Calculated properties

GeSi5N8 (space group I-4) | DFT (r2SCAN) | calculated smallest direct gap: 4.444 eV
trigonal Mg₂CdZnS₄ (space group P3m1), with the lattice vectors of Mg₂CdZnSe₄ | DFT (PBEsol) | calculated smallest direct gap: 1.506 eV
14H-SiC (space group P3m1) | PBE0@PBE | calculated smallest direct gap: 4.597 eV [observed: SiC (3C, F-43m): smallest direct gap 5.8 eV (X5v-X1c critical point transition, assigned with band calculation, reflectivity)]
orthorhombic BaSrZr₂O₆ (space group Imm2) | DFT (r2SCAN) | calculated smallest direct gap: 4.088 eV
cubic CdZnAl₄O₈ (space group F-43m) | RPBE | calculated smallest direct gap: 3.112 eV
monoclinic SnSiO₄ (space group P2) | mBJ | calculated smallest direct gap: 4.642 eV
beta-Li₃PO₄, biaxial ε∥ = +1.5%, (100) plane | HSE06@PBE | calculated smallest direct gap: 7.617 eV [observed: unstrained Li3PO4 (Pnma): optical gap 8.37 eV (single crystal, 78 K, optical absorption edge at K = 100 cm-1)]
trigonal MgSnN₂ (space group P3m1), at a pressure of 20 GPa | hybrid DFT (HSE06) | calculated smallest direct gap: 1.341 eV [observed: MgSnN2 (alloy, Fm-3m) at ambient pressure: band gap 2.3 eV]
zinc-blende AlAs (space group F-43m) | HSE06@PBE | calculated smallest direct gap: 2.769 eV [observed: smallest direct gap 2.95 eV (zincblende, 300 K)]
HfSnSe4 (space group P-3m1), +1.6% biaxial strain in the (0001) plane, other dimensions held | HSE06@PBE | calculated smallest direct gap: 1.746 eV
trigonal MgZnSe₂ (space group P3m1), biaxial ε∥ = -0.8%, (0001) plane | DFT (r2SCAN) | calculated smallest direct gap: 2.307 eV
Cd4S3Se (space group Pmm2), +0.8% biaxial strain in the (001) plane | PBEsol0 | calculated smallest direct gap: 2.193 eV
tetragonal Na₃V₆N₁₁ (space group P4bm), biaxial ε∥ = +3.6%, (100) plane | DFT (r2SCAN) | calculated smallest direct gap: 1.360 eV
GaSb-I, at a pressure of 3 GPa | GW (G0W0@PBE) | calculated smallest direct gap: 1.055 eV [observed: GaSb (sphalerite, F-43m) at ambient pressure: band gap 0.68 eV (298 K)]
trigonal S (space group P3₂21) | GW (G0W0@PBE) | calculated smallest direct gap: 3.463 eV
rutile TiO2 (space group P42/mnm) | HSEsol | calculated smallest direct gap: 3.285 eV [observed: smallest direct gap 3.2 eV (rutile)]